When SrPbV2O8 in P-3 (on the lattice of SrGeV2O8) is calculated with hybrid DFT (HSE06), the computed lowest direct bandgap is 4.237 eV.

When Na3TaSe3S in Cm is calculated with DFT (r2SCAN), the computed lowest direct bandgap is 2.928 eV.

When Sc2MoO6 in I-42m is calculated with hybrid DFT (HSE06), the computed lowest direct bandgap is 4.911 eV.

We ran hybrid DFT (HSE06) on ordered Cd0.75Mg0.25S0.5Te0.5 in R3m and found that its computed lowest direct bandgap is 0.996 eV and its directionally averaged hole effective mass (harmonic mean) is 0.335 m₀.

We ran PBE0 on MgZn2O3 in P3m1 (at 5 GPa) and found that its computed lowest direct bandgap is 3.764 eV. In experiments on MgZn2O3 (alloy, P63mc), the band gap is 3.99 eV (film, optical transmission).

When LuMoO4Cl in P-1 ((001)-plane biaxial strain: +1%) is calculated with hybrid DFT (HSE06), the computed lowest direct bandgap is 4.292 eV.

We ran MS0 on orthorhombic MgSiN2 in Pna21 (+0.8% biaxial strain in the (001) plane) and found that its computed lowest direct bandgap is 5.185 eV. When MgSiN2 (Pna21) is measured, the smallest direct gap is 6.35 eV (film, optical transmittance).

When γ-gallium selenide ([1-100] axis strained by +2.4%, remaining dimensions unchanged) is calculated with PBEsol+D3, the computed lowest direct bandgap is 0.684 eV. As measured, unstrained GaSe (R3m) has a band gap of 2.1 eV (Photoluminescence).

When MgAgP in P4/nmm is calculated with hybrid DFT (HSE06), the computed lowest direct bandgap is 0.225 eV.

We ran r²SCAN0 on ordered Hg0.5Mg0.5Se in Pmc21 ((001)-plane biaxial strain: +1.2%) and found that its computed lowest direct bandgap is 2.433 eV.

When AlSiTe3 in P-31m is calculated with TASK, the computed lowest direct bandgap is 2.308 eV.

We ran SOGGA11-X on ordered GaP0.75As0.25 in P-43m and found that its computed lowest direct bandgap is 3.699 eV.

When ordered Sc0.5Al0.5N in P-4m2 is calculated with B3LYP, the computed lowest direct bandgap is 4.718 eV.

We ran DFT (r2SCAN) on LaSbS2F2 in Pmn21 (+2.25% biaxial strain in (001), no Poisson relaxation) and found that its computed lowest direct bandgap is 1.959 eV.

We ran N12-SX on Ge in P43212 (+1.5% biaxial strain in the (001) plane) and found that its computed lowest direct bandgap is 0.844 eV.

When Au2ZnSnTe4 in I-4 (on the lattice of Au2ZnGeTe4) is calculated with hybrid DFT (HSE06), the computed lowest direct bandgap is 0.210 eV.

We ran hybrid DFT (HSE06) on Sr2CdPSb in Cmc21 and found that its computed lowest direct bandgap is 1.003 eV.

When Rb2NaGaI4 in P2/m (at p = 4 GPa) is calculated with hybrid DFT (HSE06), the computed lowest direct bandgap is 3.570 eV.

We ran HISS on MgSO4 (magnesium sulfate) in I-4 and found that its computed lowest direct bandgap is 8.327 eV.

When Cs2Rb2BeAsP in R3m ((0001)-plane biaxial strain: +1.5%) is calculated with mTASK, the computed lowest direct bandgap is 3.840 eV.

When CaCdOSe in P63mc is calculated with hybrid DFT (HSE06), the computed lowest direct bandgap is 2.095 eV.

We ran DD-PBE0 on AlBN2 in Pm ((100)-plane biaxial strain: +3.6%) and found that its computed lowest direct bandgap is 4.915 eV.

When Cs2N3I in P4/mbm is calculated with hybrid DFT (HSE06), the computed lowest direct bandgap is 5.277 eV.

When ZnHfN2 in P3m1 is calculated with B1WC, the computed lowest direct bandgap is 3.705 eV.

When Fr2K2OBr2 in I4/mmm (at the lattice parameters of Fr2K2OI2) is calculated with DFT (PBEsol), the computed lowest direct bandgap is 1.097 eV.

When Bi2SO6 in Ccce is calculated with DD-RSH-CAM+SOC, the computed lowest direct bandgap is 3.928 eV.

When ordered MgS0.5Te0.5 in P3m1 (uniaxial [0001] strain of -1%) is calculated with DFT (r2SCAN), the computed lowest direct bandgap is 2.197 eV.

We ran hybrid DFT (HSE06) on Cd2Ga2O5 in R3m and found that its computed lowest direct bandgap is 1.471 eV.

When ZrMo2O8 (zirconium molybdate) in C2/m (shear strain of +1.12% between the [100] and [010] directions) is calculated with DD-r²SCANH, the computed lowest direct bandgap is 5.496 eV.

When Be6S5O in P31m ((0001)-plane biaxial strain: +0.8%) is calculated with hybrid DFT (HSE06), the computed lowest direct bandgap is 4.876 eV.

We ran hybrid DFT (HSE06) on AgCNTe in Pnnm and found that its computed lowest direct bandgap is 2.830 eV.

We ran DFT (LDA) on ordered In0.5Al0.5S in P-1 and found that its computed lowest direct bandgap is 0.778 eV.